Simulation summary

Crystal & Symmetry & System & experiment & Method & Remark & Calculated electronic band gap [eV] \\
\hline
Nb4WCN4 & P3m1 & - & - & hybrid DFT (HSE06) & - & 0.0 \\
natrite (Na2CO3) & - & -1.5% equibiaxial strain in (001) & - & DFT (r2SCAN) & - & 4.9 \\
Al2SbBi & Pm, #6 & Pm-ordered, unlike-pair fraction 56% & - & PBE0@PBE & - & 1.8 \\
AlSb & F-43m & - & band gap 1.6 eV (sphalerite, 298 K) & DFT (PBE) & - & 1.2 \\
PdCrO2 & C2/m & -1% biaxial strain in the (001) plane & unstrained PdCrO2 (delafossite, paramagnetic, R-3m): band gap 0 eV (metallic, no gap) & DFT (PBEsol) & - & 0.0 \\
LiNbO2 & P63/mmc, #194 & +1% equibiaxial strain in (0001) & - & DFT (PBEsol) & - & 1.6 \\
WMo2Si6 & C222, #21 & +2% [100] uniaxial strain & - & hybrid DFT (HSE06) & doubtful: the step to a band edge, which was taken from another method's bands, may not hold here & 0.4 \\
Si5C3 & P-43m, #215 & -1.5% equibiaxial strain in (001) & - & hybrid DFT (HSE06) & - & 0.0 \\
NiPt3Si4 & Pm, #6 & +3% equibiaxial strain in (100) & - & vdW-DF-C09 & - & 0.0 \\
ordered Hg0.25Zn0.75Te & P3m1, #156 & - & - & HSE06@PBE & - & 1.0 \\
Sr3Ti2ZrO9 & P4/mmm, #123 & - & - & DFT (PBE) & - & 1.8 \\
CoAl2O4 spinel & - & +2.4% equibiaxial strain in (001) & CoAl2O4 (Fd-3m): band gap 3.9 eV (powder, nanostructure, diffuse reflectance) & hybrid DFT (HSE06) & - & 5.0 \\
KNbCl6 & P21, #4 & - & - & PBE0 & - & 4.0 \\
Sc3Al2InN6 & C2/m, #12 & biaxially strained by +3% in the (001) plane, cell otherwise fixed & - & PBE0 & - & 2.7 \\
cubic Ba2CaWO6 & - & - & Ba2CaWO6 (I4/m): optical gap 3.6 eV (at room temperature, from the onset of optical absorption) & HSE06@PBE & - & 4.6 \\
theta-CuGa2 & P4/mmm, #123 & +1.5% [110] uniaxial strain & - & DFT (r2SCAN) & - & 0.0 \\
chalcopyrite CuAlSe2 & I-42d, #122 & +1.5% equibiaxial strain in (001) & unstrained CuAlSe2 (I-42d): band gap 2.67 eV (295 K) & DFT (r2SCAN) & - & 1.4 \\
BiFeO3 & R3c, #161 & - & - & DFT (PBE) & not the ground state & 0.0 \\
ordered Si0.5Ge0.25Sn0.25 & P-4m2, #115 & biaxially strained by +1.5% in the (001) plane, cell otherwise fixed & - & hybrid DFT (HSE06) & - & 0.6 \\
Li2AgAlN2 & Pmn21, #31 & - & - & DFT (PBE) & - & 0.4 \\
SiO2 & P6222 & +1.2% biaxial strain in the (10-10) plane & unstrained SiO2 (amorphous): band gap 8.9 eV (approximate) & DFT (r2SCAN) & - & 6.2 \\
Sn3CO8 & P3m1, #156 & - & - & HSE06@PBE & - & 1.7 \\
BiTe & P-3m1, #164 & [0001], [1-100] shear strain component = +1.5% & - & DFT (PBE) & - & 0.0 \\
half-Heusler ZrPtGe & - & cell parameters taken from TiPtGe & - & HSEsol & - & 1.8 \\